[HISS] Al [R-3m], (11-20) surface, 11.4 Å film: calculated band gap = 0.0 eV [lab value: bulk Al (phase not stated): band gap = 0 eV (a metal, no gap)]
[HSE06] HfWN [P3m1], (11-20) surface, 6.2 Å film: calculated band gap = 0.0 eV
[r2SCAN0] Ca2GeS4 [Fddd]: calculated band gap = 4.1 eV
[HSE06@PBE] delta-gallium(II) selenide, ultrathin sheet, 3 layers: calculated band gap = 2.1 eV [lab value: GaSe (P63mc): band gap = 3.5 eV (film, 1 layer, 77 K, scanning tunnelling spectroscopy)]
[r2SCAN+SOC] Sc9Bi3C2N [P-3m1]: calculated band gap = 0.0 eV
[HISS] Li3Hg2In3SeS7 [P1]: calculated band gap = 2.8 eV
[r²SCAN] Al4ZrTi2O12 [R-3]: calculated band gap = 3.6 eV
[HSE06] FeCo5Ga4 [P4/mmm], (110) surface, 4.0 Å film: calculated band gap = 0.0 eV
[r²SCAN] NbRh2Al [P4/mmm], (110) surface, 4.1 Å film: calculated band gap = 0.0 eV
[SCAN+rVV10] YbAu2Si2, (100) film, about 11 Å thick, with Pt for the outermost Au (remark: 4f levels left out): calculated band gap = 0.0 eV
[HSE06] Nb2WRh3Al6 [Cmmm]: calculated band gap = 0.0 eV
[HISS] Ti2Te [I4/mmm]: calculated band gap = 0.0 eV
[HISS] Ni4Zn [R-3m], (10-11) surface, 4.3 Å film: calculated band gap = 0.0 eV
[PBEsol] Mn2Pd4MgBi [C2/m]: calculated band gap = 0.0 eV
[HSE06] GaAlBSb3 [Cm]: calculated band gap = 0.8 eV
[HSE06] Sc4Ir2Si, slab cut parallel to the (0001) plane, about 15 Å thick (on the ordered crystal's own axes), with Y for the outermost Sc: calculated band gap = 0.0 eV